DFT results

W3MoS7Te, sheet, -1.2% biaxial strain in its plane by r²SCAN -> hole effective mass (harmonic mean over directions) 0.490 m_0, E_strained − E_unstrained 4.997 meV per atom, mean in-plane stress (σ_xx + σ_yy)/2 (negative in compression) -2.179 N/m
Ca4CSeI2 (space group #12) by revPBE -> hole effective mass (harmonic mean over directions) 2.023 m_0
ScInGa2O6 (space group #8), biaxially strained by +2% in the (001) plane, cell otherwise fixed by GGA-PBE (remark: doubtful) -> hole effective mass (harmonic mean over directions) 1.008 m_0
HfSn2SiO8 (space group #35), -1.5% uniaxial strain parallel to [010] by LDA -> hole effective mass (harmonic mean over directions) 1.661 m_0
Cu2Ta2O7 (space group #5) by GGA-PBE (remark: doubtful) -> hole effective mass (harmonic mean over directions) 4.164 m_0
GaAl2As3 (space group P3m1), -1.6% uniaxial strain along [1-100] by LDA -> hole effective mass (harmonic mean over directions) 0.172 m_0, E_strained − E_unstrained 2.025 meV per atom, stress along the uniaxial loading direction (positive for tension) -1.796 GPa
pyrochlore Bi2Sn2O7 (space group Fd-3m), +2% uniaxial strain along [001] by PBE+D3 -> hole effective mass (harmonic mean over directions) 3.334 m_0
4H-SiC by LDA -> hole effective mass (harmonic mean over directions) 0.641 m_0 [observed: hole mass 1 m_e (4H, 300 K)]
Mo2SSe3, two-dimensional (2D) nanosheet by RPBE -> hole effective mass (harmonic mean over directions) 0.638 m_0
open-framework Si (Si24), -1.2% uniaxial strain parallel to [010] by GGA-PBE -> hole effective mass (harmonic mean over directions) 0.299 m_0, E_strained − E_unstrained 1.754 meV per atom, stress along the uniaxial loading direction (positive for tension) -2.100 GPa [observed: unstrained Si (Fd-3m): hole mass 0.54 m_e]
PtPdSe2S2 (space group #14), (001) in-plane biaxial strain of +0.8% by GGA-PBEsol -> hole effective mass (harmonic mean over directions) 0.678 m_0, E_strained − E_unstrained 0.897 meV per atom, mean biaxial stress (tension positive) 0.931 GPa
Hf2TiVO8 (space group #8), -2.25% axial strain along [001] at fixed cross-section by r²SCAN (remark: doubtful) -> hole effective mass (harmonic mean over directions) 6.353 m_0, E_strained − E_unstrained 6.526 meV per atom
YTaO4 (space group #119) by r²SCAN -> hole effective mass (harmonic mean over directions) 2.827 m_0
BaAlBO3F2 (space group #190), (0001) in-plane biaxial strain of -1.5% by r2SCAN+D4 (remark: doubtful: the differences between the cells may be largely numerical noise or rounding) -> hole effective mass (harmonic mean over directions) 3.883 m_0
Si3GeO8 (space group #148) by rev-vdW-DF2 -> hole effective mass (harmonic mean over directions) 1.407 m_0
GeSiN2O (space group #9), biaxially strained by +1.5% in the (100) plane, cell otherwise fixed by GGA-PBE (remark: doubtful) -> hole effective mass (harmonic mean over directions) 4.707 m_0
HfTi3O8 (space group #166), same cell size and shape as HfZr3O8 by GGA-PBE -> hole effective mass (harmonic mean over directions) 0.632 m_0
CsCl-type CsAu by r2SCAN+D3(BJ) -> hole effective mass (harmonic mean over directions) 0.189 m_0
Ti3SiC4 (space group P-43m) by GGA-PBE -> hole effective mass (harmonic mean over directions) 1.315 m_0
trirutile MgTa2O6, +1.6% axial strain along [001] at fixed cross-section by GGA-PBEsol -> hole effective mass (harmonic mean over directions) 1.944 m_0, E_strained − E_unstrained 3.233 meV per atom, stress along the uniaxial loading direction (positive for tension) 6.057 GPa
K2Se3 (space group Cmc21), -3% biaxial strain in the (010) plane by GGA-PBE -> hole effective mass (harmonic mean over directions) 1.348 m_0, E_strained − E_unstrained 6.645 meV per atom, mean biaxial stress (tension positive) -1.036 GPa
RbLaAu4O8 (space group #82), (001) in-plane biaxial strain of -2.4% by WC (remark: doubtful) -> hole effective mass (harmonic mean over directions) 3.836 m_0
alpha-HFeO2, (010) in-plane biaxial strain of +2% by PBEsol+U -> hole effective mass (harmonic mean over directions) 1.398 m_0, highest spin magnetic moment among all atomic sites 4.167 Bohr magnetons [observed: unstrained HFeO2 (Pnma): ordered moment 3.8 μB (powder, for Fe, quoted from Bocquet and Kennedy)]
MoSeS (space group P-3m1), -1.6% biaxial strain in the (0001) plane by LDA (remark: doubtful) -> hole effective mass (harmonic mean over directions) 0.871 m_0